As measured, unstrained SrTiO3 (Pm-3m) has a volume of 11.91 Å³/atom (diffraction). cubic SrTiO$_{3}$ (#221) (uniaxial strain ε = -1.5% along [001]) was studied in LAK, where its volume equals 12.2 Å³/atom.

Ag$_{4}$CrSnO$_{6}$ (#182) was studied in PBE+U, where its volume equals 14.3 Å³/atom.